Experimentally, LaTe3 (Cmcm) has a Debye temperature of 180 K (from the low-temperature heat capacity, on a single crystal). We ran SCAN on lanthanum tritelluride (Cmcm) and found that its compressional wave velocity v$_p$ is 3.02 km s⁻¹, its transverse sound velocity v$_t$ is 1.71 km s⁻¹ and its Debye temperature θ$_D$ is 162 K.

Measurements on CoGa2O4 (spinel, Fd-3m) find an optical gap of 3.55 eV (single crystal, pseudo-direct, optical absorption). We ran r2SCAN0 on inverse spinel cobalt gallate (Imma) and found that its computed energy gap is 3.98 eV.

When BeSO4 (I-4) is measured, a = 4.493, c = 6.894 Å (tetragonal). We ran PBE+D3 on alpha-anhydrous beryllium sulfate and found that its unit-cell parameter a is 4.482 Å and its c is 6.957 Å.

Measurements on K2Si2O5 (Cc) find a volume of 15.15 Å³/atom (150 K, diffraction). When dipotassium disilicate (Cc) is calculated with GGA-PBE, the cell volume per atom is 16.1 Å^3/atom.

When Pb$_2$NbO$_2$(SeO$_3$)$_2$Cl (P2$_1$) is calculated with GGA-PBEsol, the unit-cell parameter a is 8.572 Å, the cell parameter along the b axis is 5.405 Å, the c is 10.717 Å and the interaxial angle β is 111.95 degrees.

Experimentally, SmAlO3 (Pnma) has a formation enthalpy of -1790 kJ/mol (perovskite, 298 K). We ran PBE+D3 on orthorhombic samarium monoaluminate and found that its ΔE$_f$ is -3.36 eV atom⁻¹.

Experiment gives CsLiSO4 (Pnma) a volume of 16.19 Å³/atom (diffraction). When lithium caesium sulphate (Pnma) is calculated with vdW-DF-cx, the cell volume per atom is 16.2 Å^3/atom.

We ran SCAN on IrSi3 (P63mc) and found that its magnetic moment is 0.00 μB/atom.

As measured, MgS (Fm-3m) has a = 5.2 Å (cubic, 298 K). When rocksalt magnesium monosulfide (Fm-3m) is calculated with BLYP, the unit-cell parameter a is 5.290 Å.

When AgCl (Fm-3m) is measured, the bulk modulus is 44.03 GPa (rock salt, single crystal, 300 K, adiabatic, ultrasonic pulse). When rocksalt silver monochloride is calculated with r2SCAN+D4, the bulk modulus B$_0$ is 53 GPa.

When hemimorphite (Zn$_4$Si$_2$O$_7$(OH)$_2$·H$_2$O) is calculated with B3LYP, the computed energy gap is 5.37 eV.

In experiments on ScFe2 (Fd-3m), the volume is 14.53 Å³/atom (diffraction). When C14 ScFe$_2$ (P6$_3$/mmc) is calculated with MACE-MPA-0 (a learned potential that was trained on PBE), at its own relaxed structure and not DFT's, the cell volume per atom is 14.4 Å^3/atom.

We ran RPBE on K3B6O10Br (R3m) and found that its ΔE$_f$ is -2.23 eV atom⁻¹.

In experiments on Th3N4 (R-3m), the volume is 16.96 Å³/atom (diffraction). We ran PET-OMat (a learned potential that was trained on PBE), at its own relaxed structure and not DFT's on trithorium tetranitride (R-3m) and found that its cell volume per atom is 17.1 Å^3/atom.

When Ce15B8N25 (R-3c) is calculated with HSE06+D3, the ΔE$_f$ is -1.56 eV atom⁻¹.

We ran r²SCAN on YAB (yttrium aluminium borate) and found that its ΔE$_f$ is -3.09 eV atom⁻¹.

When orthorhombic barium disilicate is calculated with B3LYP, the computed smallest direct gap is 6.95 eV.

When Na$_6$Si$_3$OS$_8$ (P2$_1$/c) is calculated with BEEF-vdW, the ΔE$_f$ is -1.24 eV atom⁻¹.

We ran vdW-DF3-opt2 on PbVO3Cl (Pnma) and found that its cell volume per atom is 15.8 Å^3/atom.

Experiment gives Bi2Se3 (R-3m) a formation enthalpy of -140 kJ/mol, or -0.29 eV/atom (tetradymite type, 273 K). We ran optB86b-vdW on rhombohedral dibismuth triselenide (R-3m) and found that its ΔE$_f$ is -0.39 eV atom⁻¹.

We ran SCAN on Cd4As2Br3 (Pa-3) and found that its computed energy gap is 1.41 eV.

As measured, BaMoO4 (I41/a) has a bulk modulus of 56 GPa (scheelite, high-pressure synchrotron powder X-ray diffraction). When scheelite-type BaMoO4 (I41/a) is calculated with vdW-DF-cx, under hydrostatic pressure, the bulk modulus B$_0$ is 62 GPa.

In the lab, CaV2O6 (C2/m) shows a static permittivity of 10.2 (powder, microwave dielectric measurement). We ran r²SCAN on CaV2O6 (C2/m) and found that its ε(0) is 11.3.

In experiments on Sr3(PO4)2 (R-3m), the volume is 12.76 Å³/atom (diffraction). We ran DFT-LDA on α-Sr3(PO4)2 (R-3m) and found that its cell volume per atom is 12.1 Å^3/atom.